Simulation summary

We ran DFT (PBEsol) on Hf4PtZn (space group P4/mmm) and found that its volume is 18.9 Å³ per atom.

When SrHfCu4Al2 (space group P-6m2) is calculated with SOGGA11, the volume is 19.5 Å³ per atom.

We ran vdW-DF2 on Ga2PAs (space group P3m1) ((0001)-plane biaxial strain: +1%) and found that its volume is 24.9 Å³ per atom.

When Ba2SrPbSe4 (space group P2/m) is calculated with vdW-DF-cx, the volume is 32.5 Å³ per atom.

When MgZn3Te4 (space group R3m) is calculated with PET-MAD-S 1.6 (machine-learned potential), the volume is 29.7 Å³ per atom.

We ran DFT (PBEsol) on Nb2Ni (space group C2/m) and found that its volume is 15.1 Å³ per atom.

When Zr3NiO (space group Cmcm) ((001)-plane biaxial strain: +2%) is calculated with DFT (r2SCAN), the volume is 16.5 Å³ per atom.

When NiBiTe (space group Pmn21) is calculated with BEEF-vdW, the volume is 24.4 Å³ per atom.

We ran DFT-LDA on Mn2GeSe4 (space group I-42m) and found that its volume is 23.2 Å³ per atom. When Mn2GeSe4 (Pnma) is measured, the volume is 23.35 Å³/atom (diffraction).

We ran PET-OMAD-S (machine-learned potential) on B2 ScPt and found that its volume is 17.3 Å³ per atom. Measurements on it find a volume of 17.45 Å³/atom (diffraction).

When Sc4Sb3Se (space group Cmmm) is calculated with rev-vdW-DF2, the volume is 23.8 Å³ per atom.

When Hg4ZnSe2Te3 (space group Imm2) is calculated with SOGGA, the volume is 30.4 Å³ per atom.